Simulation summary

Compound, Symmetry, System, Method, Remark, Result, measured
hexagonal AgInZr, "P6̄2m, No. 189", -, WC, -, computed band gap 0.0 eV, -
zinc-blende copper(I) bromide, -, -, GFN1-xTB (tight binding), -, Hill shear modulus 11.72 GPa; Young's modulus E in the Hill approximation 32.65 GPa; elastic stiffness constant C11 60.12 GPa; elastic stiffness constant C12 46.54 GPa; elastic stiffness constant C44 16.89 GPa, "C11 43.5 GPa, C12 34.9 GPa, C44 14.7 GPa"
TlNiAlF6, P312, +3.6% biaxial strain in the (0001) plane, MACE-MPA-0 (machine-learned potential), -, strain energy 14.29 meV/atom; average in-plane stress (σ_xx + σ_yy)/2 (tensile > 0) 3.840 GPa, -
rock-salt NbC, Fm-3m, +3.38% shear strain between [110] and [001], vdW-DF2, doubtful: the differences between the cells may be largely numerical noise or rounding, "near-Fermi-level density of states (DOS, window half-width ≈ 0.2 eV) 0.410 states/eV per atom; average Fermi velocity 7.284 10⁵ m/s", -
trigonal BiBr₆CsMg, "P3̄1c, No. 163", -, LAK, -, computed band gap 4.1 eV, -
tetragonal CaCuO₂, "P4/mmm, No. 123", -, r2SCAN-L, -, "near-Fermi-level density of states (DOS, window half-width ≈ 0.2 eV) 0.182 states/eV per atom; average Fermi velocity 6.514 10⁵ m/s", -
MoCo2Pt, P4/mmm, -, r2SCAN-L, doubtful, heat of formation 0.0 eV/atom, -
rhombohedral In₇P₄Sb₃, "R3m, No. 160", -, MACE-MPA-0 (machine-learned potential), -, Hill shear modulus 19.17 GPa; Young's modulus E in the Hill approximation 51.06 GPa; elastic stiffness constant C11 82.70 GPa; elastic stiffness constant C12 37.35 GPa; elastic stiffness constant C13 32.93 GPa; elastic stiffness constant C33 84.24 GPa, -
monoclinic Au₈InSn₂, "C2/m, No. 12", -, DFT (PBEsol), -, incompressibility 122 GPa, -
Na4CdAs2, R-3m, +2.4% biaxial strain in the (0001) plane, GLLB-SC, -, directional harmonic mean hole mass ⟨1/m_h*⟩⁻¹ 0.869 m₀, -
tetragonal Mn₄NiTa₅, "P4/mmm, No. 123", +3% biaxial strain in the (001) plane, HSE06 hybrid DFT, -, V/N 15 Å³ per atom, -
tetragonal Al₂BIn₂P₅, "I4̄m2, No. 119", -, MACE-MPA-0 (machine-learned potential), -, heat of formation -0.2 eV/atom, -
orthorhombic BiIn₄P₂Sb, "Pmm2, No. 25", -1.5% uniaxial strain along [100], r2SCAN meta-GGA, -, a-axis lattice constant 4.358 Å; cell parameter along the b axis 8.873 Å; c 6.355 Å; theoretical density 5.757 g/cm^3; mean nearest-neighbour distance 2.662 Å; minimum distance from Bi to its nearest neighbors 2.850 Å, -
orthorhombic magnesium aluminate (MgAl₂O₄), "Cmcm, No. 63", -, SevenNet-l3i5+D3(BJ) (machine-learned potential), -, incompressibility 204 GPa, "bulk modulus 204 GPa (powder, X-ray diffraction in a helium-loaded diamond anvil cell)"
tetragonal Cu₂GeSe₄Zn, "I4̄, No. 82", -, PET-OMat-S (machine-learned potential), -, heat of formation -0.4 eV/atom, -
HfCuPb, Pnma, -1% biaxial strain in the (100) plane, WC, -, computed band gap 0.0 eV, -
monoclinic Al₂Ga₂Se₃Te₃, "P2/m, No. 10", -, r2SCAN+D3(BJ), -, heat of formation -0.5 eV/atom, -
monoclinic tetracyanoethylene (C₆N₄), "P2₁/c, No. 14", "+1.6% biaxial strain in the (010) plane, other dimensions held", MVS, -, conduction-band effective mass 1.54 m₀, -
cubic perovskite BTO, -, at 12 GPa, DFT (PBEsol), -, V/N 12 Å³ per atom, BaTiO3 (Pm-3m) at ambient pressure: volume 13.61 Å³/atom (diffraction)
tetragonal Ca₂H₄Pd, "I4/mmm, No. 139", -, DFT (PBEsol), -, heat of formation -0.6 eV/atom, -
LuYMg6, P4/mmm, on the lattice of LuYIn6, r2SCAN meta-GGA, -, mean nearest-neighbour distance 3.231 Å; mean distance between the magnesium site and the 12 closest atoms 3.248 Å, -
tetragonal Ca₃O₆Sc₂, "I4/mmm, No. 139", -, HSE06 hybrid DFT, -, theoretical density 3.348 g/cm^3; mean nearest-neighbour distance 2.074 Å; a-axis lattice constant 3.993 Å; c 19.05 Å; d_avg (Ca site to first-shell neighbours) 2.452 Å, -
stannite-type copper cadmium tin selenide, -, +2.25% shear strain between [100] and [001], DFT (PBEsol), -, strain energy 1.099 meV/atom; σ_shear 0.658 GPa, -
Na5CuN2, I4/mmm, at 2 GPa, r2SCAN meta-GGA, -, volume strain ε_V -5.726 %, -
trigonal As₅Ga₆Sb, "P3m1, No. 156", -, r2SCAN meta-GGA, doubtful: the gap is so narrow that the bands may be crossed or inverted, computed band gap 0.1 eV, -
monoclinic IrMn₃RhS₈, "Cm, No. 8", at 4 GPa, r2SCAN meta-GGA, -, V/N 18 Å³ per atom, -
tetragonal B₂Fe₂Mg, "I4/mmm, No. 139", -, r2SCAN meta-GGA, not the ground state; doubtful, V/N 10 Å³ per atom, -
hexagonal Ba₂Cl₂PTl, "P6̄m2, No. 187", -1.5% uniaxial strain along [1-100], r2SCAN meta-GGA, -, mean strain normal to the load axis 0.485 %, -
tetragonal AuIrNi₆, "P4/mmm, No. 123", -, SevenNet-0 (machine-learned potential), -, V/N 12 Å³ per atom, -
monoclinic C₈H₆S₂, "P2₁/c, No. 14", -, r2SCAN+D3(BJ), -, cell parameter along the b axis 5.797 Å; theoretical density 1.509 g/cm^3; mean nearest-neighbour distance 1.197 Å; lattice angle β of the conventional cell 108.5 °; minimum distance from C to its nearest neighbors 1.078 Å; largest C–ligand distance in the first coordination shell 1.438 Å, "a = 7.734, b = 5.729, c = 8.933 Å (single crystal, 133 K, single-crystal X-ray diffraction, on the paper's own axes)"
Ca5Ir3S12, P-62m, "+1.6% uniaxial strain along [1-100], other dimensions held", MACE-MPA-0 (machine-learned potential), -, "strain energy 1.237 meV/atom; uniaxial stress (+ tensile, − compressive) 1.180 GPa", -
CoAu5In2Bi2, P3m1, -, PBEsol+DMFT, -, maximum long-time d-shell magnetic moment in the paramagnetic phase 0.407 μB; largest instantaneous d-shell moment m_inst 1.448 μB; quasiparticle mass enhancement 1.330, -